Within DFT-PBEsol, a substitutional Nb impurity at the Ti site (next to 6 Al, 2 Cu and 4 Ti) in Al5 Cu1 Ti6 (Cmmm) (1 out of 18) is found to have a density of states within about 0.4 eV of the Fermi level of 0.879 states/eV per atom. Within MACE-MPA-0 (machine-learned potential), the (010) surface of CaBi2O4 (Fdd2) (14.9 Å film) is found to have a surface energy of 0.5 J/m2. Within DFT-r2SCAN, a (10-10) film of Y3PTe2 (about 11 Å thick (on the ordered crystal's own axes), with S for the outermost Te) is found to have a calculated band gap of 0.0 eV. The (11-20) surface of Y2ScN3 (P-3m1) (8.4 Å film) was studied in r2SCAN+SOC (remark: doubtful: it includes the strain energy of another functional's geometry), where its surface energy equals 2.5 J/m2. A neutral Mo vacancy (site 1 of 3) in NbW6Mo5 (Immm) (24-atom cell, from the pure elements) was studied in DFT-PBEsol, where its formation energy equals 4.0 eV. A neutral vacancy on the W sublattice (site 3 of 4) in Mo1 N8 W7 (P2) (32-atom supercell, referenced to the pure elements) was studied in optB88-vdW (remark: doubtful: it includes the strain energy of another functional's geometry), where its formation energy equals -2.4 eV. A substitutional As impurity at the S site (4-fold site) in Bi2 O1 S2 (Cmme) (1 out of 12) was studied in DD-r2SCANH (remark: doubtful: a missing or small moment may come from starting with too little spin, or none), where its calculated widest gap near the Fermi level equals 0.723 eV, its calculated gap between filled and empty levels equals 0.000 eV, its net spin moment of the cell equals 0.000 μB and its largest spin moment on one atom equals 0.000 μB. Measurements on Bi2 O1 S2 (P4/nmm) find an optical gap of 0.99 eV (from a Tauc plot that assumes a direct transition, at an unstated temperature, by diffuse reflectance, on a powder). A neutral Co-on-Rh antisite in Co4 Nb1 Rh1 (F-43m) (24-atom supercell, referenced to the pure elements) was studied in DFT-HSE06 (remark: doubtful: it includes the strain energy of another functional's geometry), where its formation energy equals 0.3 eV. Within TM, Ti2MoAl8Ni (P3m1) (remark: doubtful: it includes the strain energy of another functional's geometry) is found to have a formation energy of -0.3 eV/atom. Within DFT-HSE06, Al5 Ga6 In1 Zn4 (C2/m) (remark: doubtful: it includes the strain energy of another functional's geometry) is found to have an energy of mixing from Zn2Ga3Al3 and Zn2Ga3In3 in the Immm structure of 22.90 meV/atom. Within optPBE-vdW, rock-salt InAs (remark: doubtful) is found to have a density of states within about 0.4 eV of the Fermi level of 0.597 states/eV per atom. A (010)-oriented slab of Cs4 O4 Ru1 (slab thickness of about 13 Å, indexed in the ordered cell, O atoms nearest the surface replaced with S) was studied in DFT-r2SCAN (remark: doubtful: the cells may differ in a second way, such as a distortion that only some of them made, so their differences needn't come from the stated change), where its net magnetic moment equals 0.1 μB/atom. Within DFT-r2SCAN, wolframite-type ScTaO4 is found to have a lattice constant a of 4.807 Å, a lattice constant b of 5.690 Å and a lattice constant c of 5.111 Å. Within PBEsol+DMFT, La2NiZnO6 (C2/m) is found to have a largest lasting moment of a d shell in the paramagnet of 0.000 μB and a largest instantaneous moment of a d shell of 1.189 μB. Bi2Sb2AsP3 (Cm) was studied in DFT-r2SCAN, where its formation energy equals 0.1 eV/atom. A neutral Ta-on-Ti antisite in C3 Nb2 Ta1 Ti1 (R3m) (28-atom supercell) was studied in AM05, where its density of states within about 0.4 eV of the Fermi level equals 0.469 states/eV per atom. A neutral Li-on-Pb antisite in CsCl-type LiPb (32-atom supercell) was studied in DFT-HSE06, where its density of states within about 0.4 eV of the Fermi level equals 0.313 states/eV per atom. Within SevenNet-0 (machine-learned potential), Au8 Ti1 (I4/mmm) is found to have a shear modulus (Hill average) of 10.64 GPa, a Young's modulus (Hill average) of 31.13 GPa, an elastic constant C11 of 150.6 GPa, an elastic constant C12 of 136.3 GPa, an elastic constant C13 of 134.8 GPa and an elastic constant C33 of 155.7 GPa. A substitutional As impurity at the Ta site in γ′-TaCo3 (1 out of 8) was studied in DFT-PBEsol, where its density of states within about 0.4 eV of the Fermi level equals 1.121 states/eV per atom. Within DFT-r2SCAN, a neutral vacancy on the Te sublattice (site 2 of 2) in As1 Sb2 Te3 Y6 (P-1) (36-atom supercell) is found to have a mean outward shift of the defect site's first shell of neighbours of -0.032 Å and a largest shift of a host atom of 0.070 Å. Within PET-MAD-S 1.6 (machine-learned potential), AgInSn (F-43m) is found to have a lowest optical phonon at the zone centre (negative if imaginary) of 98.89 cm⁻¹. HgZnCd2S4 (Amm2) was studied in PET-MAD-S 1.6+D3(BJ) (machine-learned potential), where its volume equals 24 Å³/atom. The (001) surface plane of O6 Ti1 Zr2 (P42/mnm) (t_film = 14.1 Å) was studied in DFT (LDA), where its ionization energy equals 4.8 eV. Within DFT-r2SCAN, a (101)-oriented slab of Al3 Nb5 (≈11 Å thick, Nb → Hf substitution at the outermost Nb sites) is found to have a work function of 3.9 eV.